r2SCANh run on orthorhombic MgN2Si (#33) finished: static dielectric constant = 8; vs measured: static permittivity = 10 (powder)
r2SCAN run on GaSbO4 (P21/c), (10-1) surface finished: surface energy = 1.3 J/m²
HSE06+TS run on β-As2Te3 (R-3m), scheme: MBD, parts: layers finished: exfoliation energy in HSE06+TS = 17.2 meV/Å²
r2SCAN run on BaHf(BO3)2 (R-3) (remark: without LO-TO splitting) finished: highest zone-center phonon = 1264 cm⁻¹
r2SCAN+rVV10 run on Cl4Ga2O (#2) finished: volume = 23 Å³ per atom
r2SCAN+rVV10 run on PbSb2Te (#160) finished: bulk modulus = 34 GPa
r2SCAN, from the optical spectrum run on CMg2N7Zr6 (#225) finished: plasma energy of the free electrons = 5.45 eV
r2SCAN+rVV10 run on F20Pb7Sb2 (#2) finished: bulk modulus = 44 GPa
r2SCAN+rVV10 run on AlCa2GaLi2N4 (#4) finished: density = 3.58 g/cm³, energy above competing phases = -1 meV/atom, cohesive energy = 4.46 eV/atom
r2SCAN+rVV10 run on Na9O18RhSi6 (#146) finished: calculated band gap = 1.3 eV
r2SCAN run on AsRh4Sc3Te3Ti (#111) finished: magnetic moment = 0.0 μB per atom
r2SCAN+U run on O4RhV (#9), NM calculation finished: density = 5.84 g/cm³
r2SCAN run on LiYMgMoN4 (Pc) finished: formation energy = -1.1 eV per atom
HSE06 run on Li2Se2SiSrTe2 (#42) finished: calculated band gap = 2.0 eV
r2SCAN run on Mg3Si2 (#167) finished: magnetic moment = 0.0 μB per atom
r2SCAN run on LiN4Ti3 (#12) finished: bulk modulus = 241 GPa